Computed values

At the G0W0 with spin-orbit coupling level, Ga2Se5 in C2/m shows a calculated band gap of 1.97 eV.
At the r²SCAN+U level, a (101)-oriented surface of In1 Mo1 O3 in P-1 shows a surface energy of 0.65 J/m².
According to hybrid DFT (HSE06), Ca1 H6 Ru1 Tb1 in F-43m has a free path beyond which half of the heat is carried at 300 K by the Boltzmann equation in HSE06 of 44.5 nm and a share of the heat-carrying phonons' scattering that is by four-phonon collisions at 300 K by the Boltzmann equation in HSE06 of 14.0 %.
According to r²SCAN+rVV10, As1 In3 Se2 in I4/mmm has a shear modulus of 32 GPa and a Young's modulus of 82 GPa.
Experiment gives CuNbN2 (R-3m) an optical gap of 1.3 eV (optical absorption onset). At the r²SCANh level, delafossite CuNbN2 shows a calculated least direct gap of 1.34 eV, a calculated band gap with spin-orbit coupling of 1.03 eV, a density of 6.21 g/cm³ and an energy above competing phases of 128 meV/atom.
At the AMSET without the carriers' screening of phonons (r²SCAN's bands fitted to HSE06's, with spin-orbit coupling) level, Ba11(CN2)2N6 in Pnn2 (temperature: 900, bands: hse06, carriers: holes, doping: 19) shows a mobility of holes at 900 K by AMSET of 0.0 cm²/(V s), a mobility of holes at 900 K by AMSET along the second-best axis of 0.0 cm²/(V s), a share of polar phonons in the pure crystal's scattering of holes at 900 K of 98 %, a rate at which polar phonons scatter holes in the pure crystal at 900 K of 990.4 per ps, a mobility with 10¹⁹ holes per cm³ at 900 K by AMSET of 0.0 cm²/(V s) and a conductivity with 10¹⁹ holes per cm³ at 900 K by AMSET of 1 S/cm.
According to Meep, on r²SCAN, La1 Mn2 O8 Sr3 in Amm2 has a wire-grid extinction ratio at 248 nm of 17.1 dB and a wire-grid transmittance at 248 nm of 54 %.
At the DFT (r2SCAN) level, Ca1 Ge1 Pd5 in P4/mmm shows a volume of 16.8 Å³ per atom.